Zr3Au (space group Pm-3n), using the Ti3Au cell parameters by r²SCAN -> density of states within about 0.2 eV of the Fermi level 0.774 states/eV per atom
germanium ditelluride (space group Pbcn) by PBEsol -> volume 28.8 Å³ per atom
InGa2Al3Se3S3 (space group P31m) by rVV10 -> formation energy -0.75 eV per atom
zinc-blende SiGe, (111) in-plane biaxial strain of +3.6% by PET-OMAD-S (machine-learned potential) -> energy relative to the unstrained cell 28.24 meV/atom, mean in-plane stress, positive in tension 5.563 GPa
SrCuZnGa (space group R3m) by PET-OMat-S (machine-learned potential) -> volume 22.4 Å³ per atom
Ag2CdSiSe4 (space group I-42m), -0.5% uniaxial strain along [001] by rMS-RPBEl -> volume 26.2 Å³ per atom
CaN6 (space group P2_1/m) by HSE06 -> mean distance from Ca to its 9 nearest neighbours 2.689 Å
NbW2Mo3 (space group Amm2) by LDA -> density of states within about 0.2 eV of the Fermi level 0.482 states/eV per atom
RbYLuF7 (space group Amm2) by PBEsol -> volume 16.7 Å³ per atom
W4V2CN5 (space group P3m1) by PBEsol -> bulk modulus 376 GPa
Zr2TiCu (space group P4/mmm) by PET-OMAD-S (machine-learned potential) (remark: without LO-TO splitting) -> highest zone-center phonon 228 cm⁻¹
KAgZn3S2O2 (space group Cm) by PBEsol -> electron effective mass 0.19 electron masses
Cu3Ir4Sn2 (space group P-3m1), using the Cu3Ir4Ge2 cell parameters by HSE06 -> theoretical band gap 0.00 eV
ScAlN2 (space group R-3m), +1% biaxial strain in the (0001) plane by mBJ -> theoretical smallest direct gap 2.424 eV
Zn2LaSi2 (space group P4/mmm) by PBEsol -> phonon-limited resistivity at 300 K 14.7 μΩ cm
LuGa4N5 (space group I4/m) by PBEsol -> formation energy -0.46 eV per atom
K2TeSOF4 (space group Cm) by HSE06 -> theoretical smallest direct gap 3.593 eV
La2ZnSi (space group Pmc2_1) by r²SCAN (remark: doubtful) -> phonon-limited resistivity at 300 K 185.0 μΩ cm
Ir2PtNi (space group I-4m2), (001) in-plane biaxial strain of +1.5% by WC -> density of states within about 0.2 eV of the Fermi level 1.217 states/eV per atom, mean Fermi velocity 3.288 10⁵ m/s
Ti2AlCu (space group P4/mmm) by MS2 (remark: doubtful: it includes the strain energy of another functional's geometry) -> formation energy -0.24 eV per atom
Bi3SbSe4Te2 (space group Cm) by HSE06+D3(BJ) -> formation energy -0.33 eV per atom
AlBP2 (space group P-4m2), external pressure of 8 GPa by r²SCAN -> change in volume -5.894 %
Ga2AsBi (space group R3m) by PET-OMat-S (machine-learned potential) -> volume 28.7 Å³ per atom
Ta2WSi2 (space group P4/mbm) by r²SCAN -> volume 15.1 Å³ per atom
Ba2Mn2Ni2Sb3As (space group C2) by PBEsol -> density 6.957 g/cm³, mean distance to the nearest neighbour 2.645 Å, lattice constant a 6.232 Å, lattice constant b 11.69 Å, lattice constant c 6.175 Å, β of the conventional cell 90.42 °
1T-hafnium diselenide (space group P-3m1), external pressure of 1 GPa by HSE06+D3(BJ) -> theoretical band gap 0.62 eV; vs observed: HfSe2 (P-3m1) at ambient pressure: band gap 1.24 eV (300 K, transmittance and thermoreflectance)
BaPb3Se4 (space group Cmmm), using the BaPb3S4 cell parameters by r²SCAN (remark: without LO-TO splitting) -> highest zone-center phonon 173 cm⁻¹
HfAu4Zn (space group P-1) by PBEsol -> density of states within about 0.4 eV of the Fermi level 0.307 states/eV per atom
Ca4AsSe2Cl (space group I4/mmm) by PET-MAD-S 1.6 (machine-learned potential) -> lowest optical phonon at the zone centre (negative if imaginary) 88.15 cm⁻¹, mean lattice thermal conductivity at 300 K 6.076 W/(m K), lattice thermal conductivity across the c axis at 300 K 7.007 W/(m K), lattice thermal conductivity along the c axis at 300 K 4.214 W/(m K), mean lattice thermal conductivity at 300 K with a single isotope of each element 6.210 W/(m K)
MgZn2S2Te (space group Imm2), uniaxial strain ∥ [100]: -2.4% by PBEsol -> theoretical smallest direct gap 1.039 eV
magnesium metastannate (space group Imma) by PBEsol -> highest zone-centre vibration of the computed cell 717.8 cm⁻¹
In2AlN2P (space group P3m1) by r²SCAN -> lattice constant a 3.613 Å, lattice constant c 17.88 Å, density 5.188 g/cm³, mean distance to the nearest neighbour 2.101 Å